DFT results

Task: estimate the optB88-vdW result for MgHg3S3Se (space group Pm).
Answer: calculated smallest direct gap 0.194 eV

Q: What does DFT-PBEsol give for In3P2As (space group P3m1) (remark: doubtful: the gap is so narrow that the bands may be crossed or inverted)?
A: The calculated smallest direct gap is 0.139 eV.

Q: What does DFT (LDA) give for rutile GeO2 (space group P42/mnm)?
A: The calculated smallest direct gap is 1.508 eV.
In experiments on GeO2 (P42/mnm), the band gap is 4.68 eV (rutile).

Task: estimate the DFT-PBEsol result for a sheet of GaTeCl.
Answer: calculated smallest direct gap 2.459 eV

Task: estimate the rev-vdW-DF2 result for alpha-PbO (-0.5% biaxial strain in the (001) plane).
Answer: calculated smallest direct gap 2.178 eV
Experimentally, unstrained PbO (P4/nmm) has a smallest direct gap of 2.84 eV (300 K, optical absorption).

Task: estimate the B3LYP result for Au₅HCl₄ (space group I4/mmm) (at 3 GPa).
Answer: calculated smallest direct gap 1.328 eV

Task: estimate the HSE06@PBE result for ordered Ga₀.₇₅Al₀.₂₅Sb (space group Pmm2) (-0.75% uniaxial strain along [010]).
Answer: calculated smallest direct gap 1.002 eV

Task: estimate the HSE06@PBE result for cubic Na₃SbSe₄.
Answer: calculated smallest direct gap 1.861 eV

Task: estimate the PBE+D3(BJ) result for ZrSnS₃Se (space group P3m1) (-0.75% uniaxial strain along [1-100]).
Answer: calculated smallest direct gap 1.210 eV

Q: What does WC give for a sheet of PtS2?
A: The calculated smallest direct gap is 1.909 eV.

Q: What does PBE+D3(BJ) give for TiSnS₄ (space group P3̄m1)?
A: The calculated smallest direct gap is 0.533 eV.

Task: estimate the DFT-PBEsol result for LiRuN (space group P6₃mc) (+2.4% biaxial strain in the (0001) plane, other dimensions held).
Answer: calculated smallest direct gap 1.014 eV

Q: What does WC give for ordered Mg₀.₅Zn₀.₅Se (space group R3m) (at 0.5 GPa)?
A: The calculated smallest direct gap is 1.593 eV.

Q: What does DFT-HSE06 give for In₂AlAs₂Sb (space group Imm2) (+1.2% biaxial strain in the (010) plane)?
A: The calculated smallest direct gap is 0.770 eV.

Q: What does HSE06@PBE give for LaSiGeTaO8 (space group I-4m2) (-1.5% biaxial strain in the (100) plane)?
A: The calculated smallest direct gap is 5.214 eV.

Q: What does DFT-HSE06 give for shandite-type Co₃InSnS₂?
A: The calculated smallest direct gap is 0.990 eV.